ThAl in Cmcm, No. 63, uniaxially strained by +3.6% along [100]
functional: r²SCAN
average volume per atom: 27.3 A^3/atom

Pt₃Li₃ZnSn in Pmm2, No. 25
functional: LDA
average volume per atom: 14.4 A^3/atom

ordered Zr₀.₂Ti₀.₈N in Immm, No. 71
functional: PBEsol
average volume per atom: 9.8 A^3/atom

IrNiCu in P3m1, No. 156
functional: PET-OMat-S (machine-learned potential)
average volume per atom: 12.7 A^3/atom

ZnCd2Se2Te in P3m1
functional: PBE
average volume per atom: 29.7 A^3/atom

ordered Ta₀.₂₅Nb₀.₇₅O₂ in P2/m, No. 10
functional: PBEsol
average volume per atom: 11.7 A^3/atom

In3NAs2 in Imm2
functional: r²SCAN
average volume per atom: 23.5 A^3/atom

RhCo in R3̄m, No. 166, at a pressure of 4.5 GPa
functional: PBEsol
average volume per atom: 12.1 A^3/atom

Cu₂MnSnSe₄ in Pmm2, No. 25
functional: CHGNet 0.3.0 (machine-learned potential)
average volume per atom: 24.1 A^3/atom

1T-SnSe₂
functional: rev-vdW-DF2
average volume per atom: 26.3 A^3/atom
measured: volume 25.73 Å³/atom (diffraction)

Fe3Co2Ni in P4/mmm
functional: PBEsol
average volume per atom: 11.1 A^3/atom

NiPd in P3̄m1, No. 164, uniaxially strained by -1.5% along [112̄0]
functional: CHGNet 0.3.0 (machine-learned potential)
average volume per atom: 13.3 A^3/atom